DFT results

- bcc tantalum, +1.5% biaxial strain in the (001) plane: r2SCAN room-temperature resistivity 15.5 μΩ·cm [experiment: unstrained Ta (Im-3m): resistivity = 13.1 μΩ cm (polycrystal, 293 K, handbook value)]
- anti-rutile dititanium nitride, +1.6% uniaxial strain along [110]: PBEsol room-temperature resistivity 22.7 μΩ·cm